{"formula": "tetragonal ordered CdSe0.2Te0.8", "sg": "I-4, No. 82", "lab value": "CdSe0.2Te0.8 (alloy, F-43m): band gap = 1.43 eV (photoluminescence)", "xc": "PBE0@PBE", "calculated band gap [eV]": 1.95}
{"formula": "monoclinic Cd3 S1 Sn3 Te5", "sg": "Cm, No. 8", "case": "on the lattice of Sn3Ge3STe5", "xc": "HSE06", "calculated band gap [eV]": 0.00}
{"formula": "trigonal ordered Al0.25Ga0.75P", "sg": "P3m1, No. 156", "xc": "HSE06", "calculated band gap [eV]": 2.19}
{"formula": "rhombohedral Se5 Sn7 Te2", "sg": "R-3m, No. 166", "case": "+2.25% shear strain between [0001] and [1-100]", "xc": "r2SCAN", "calculated band gap [eV]": 0.00}
{"formula": "rock-salt CdTe", "sg": "Fm-3m", "case": "-0.75% biaxial strain in the (110) plane", "lab value": "unstrained CdTe (F-43m): band gap = 1.44 eV (298 K)", "xc": "HSE06", "calculated band gap [eV]": 0.00}
{"formula": "monoclinic Pb5 Sn1 Te6", "sg": "C2/m, No. 12", "xc": "WC", "calculated band gap [eV]": 0.46}
{"formula": "BeAg2SnTe3S", "sg": "P1", "xc": "HSE06", "calculated band gap [eV]": 1.35}
{"formula": "Sn3Zr2SSe9", "sg": "P3m1", "xc": "LDA", "remark": "doubtful: the gap is so narrow that the bands may be crossed or inverted", "calculated band gap [eV]": 0.06}
{"formula": "rhombohedral Cr3 Ge2 V3", "sg": "R32, No. 155", "xc": "HSE06", "calculated band gap [eV]": 0.00}
{"formula": "cubic Pu1 Rh3", "sg": "Pm-3m, No. 221", "case": "+3% biaxial strain in the (110) plane, other dimensions held", "lab value": "unstrained Pu1 Rh3 (AuCu3 type, Pm-3m): band gap = 0 eV (metallic, no gap)", "xc": "HSE06", "calculated band gap [eV]": 0.00}
{"formula": "tetragonal Al1 Cl1 H4 Na2 O4", "sg": "P4/nmm, No. 129", "xc": "EV93", "calculated band gap [eV]": 5.38}
{"formula": "Sr3SiO", "sg": "Imma", "case": "-0.5% biaxial strain in the (100) plane", "lab value": "unstrained Sr3SiO (Pnma): band gap = 0.84 eV (powder, diffuse reflectance)", "xc": "r²SCANh", "calculated band gap [eV]": 0.74}
{"formula": "tetragonal B1 Cu1 Hg1 Te4 Zn1", "sg": "I-4, No. 82", "xc": "HSE06", "calculated band gap [eV]": 1.11}
{"formula": "tetragonal C1 Pb2 Y4", "sg": "I4/mmm, No. 139", "xc": "WC", "calculated band gap [eV]": 0.00}
{"formula": "tetragonal Co3 Mn1 Pd3 Pt1", "sg": "P4mm, No. 99", "case": "on the lattice of MnFe3Co3Pt", "xc": "r2SCAN", "calculated band gap [eV]": 0.00}
{"formula": "D03 triiron aluminide", "case": "-1% biaxial strain in the (111) plane", "lab value": "unstrained Fe3Al (Fm-3m): band gap = 0 eV (metallic, no gap)", "xc": "PBEsol", "calculated band gap [eV]": 0.00}
{"formula": "Si", "sg": "C2/m", "lab value": "Si (Fd-3m): band gap = 1.14 eV (undoped)", "xc": "GW (G0W0 from PBEsol)", "calculated band gap [eV]": 0.73}
{"formula": "Nb6Ti7", "sg": "R-3m", "xc": "r2SCAN", "calculated band gap [eV]": 0.00}
{"formula": "cubic vanadium(III) fluoride (VF3)", "sg": "Pm-3m, No. 221", "case": "spins up-up-down-down", "xc": "HSE06", "remark": "doubtful: the run may have ended in a false, metastable or unconverged electronic or spin state", "calculated band gap [eV]": 2.37}
{"formula": "trigonal ordered Rb0.5Na0.5PbBi", "sg": "P3m1, No. 156", "case": "on the lattice of RbNaPb2Sb2", "xc": "sX-LDA", "calculated band gap [eV]": 0.00}
{"formula": "orthorhombic Ni2 Se3", "sg": "Cmcm, No. 63", "xc": "LDA", "calculated band gap [eV]": 0.20}
{"formula": "monoclinic Ag1 Na2 S6 Tl3", "sg": "C2/m, No. 12", "case": "+1.5% biaxial strain in the (001) plane", "xc": "HSE06", "calculated band gap [eV]": 0.95}
{"formula": "orthorhombic ordered AlSe0.2S0.8", "sg": "Immm, No. 71", "case": "on the lattice of Sc5SeS4", "xc": "HSE06", "calculated band gap [eV]": 0.00}
{"formula": "orthorhombic C4H6N2S2Sn", "sg": "Pmmn, No. 59", "case": "at 1 GPa", "xc": "revM11", "calculated band gap [eV]": 10.33}
{"formula": "tetragonal Ba1 Ge1 Li2 O4", "sg": "I-42m, No. 121", "xc": "r2SCAN", "calculated band gap [eV]": 4.59}
{"formula": "LiCoCl3", "sg": "Cmc21", "case": "spins ferromagnetic", "xc": "HSE06+D3(BJ)", "calculated band gap [eV]": 4.13}
{"formula": "CuGa2AsS2", "sg": "I-4m2", "xc": "r²SCANh", "calculated band gap [eV]": 1.05}
{"formula": "hexagonal lanthanum trifluoride (LaF3)", "sg": "P6_3/mmc, No. 194", "case": "+2% uniaxial strain along [0001], other dimensions held", "lab value": "unstrained LaF3 (P-3c1): band gap = 10.0 eV (approximate value)", "xc": "PBEsol", "calculated band gap [eV]": 6.10}
{"formula": "Rb2HgSe2", "sg": "C2/m", "xc": "evGW0@r²SCAN", "calculated band gap [eV]": 3.46}
{"formula": "O1-nickel dioxide", "case": "started as P-3m1", "xc": "LDA", "calculated band gap [eV]": 0.65}
{"formula": "rhombohedral Mg1 Pb5 Se6", "sg": "R32, No. 155", "xc": "MGGAC", "calculated band gap [eV]": 1.35}
{"formula": "W2Ir3Co3", "sg": "P-6m2", "case": "-0.75% biaxial strain in the (11-20) plane", "xc": "PBEsol", "calculated band gap [eV]": 0.00}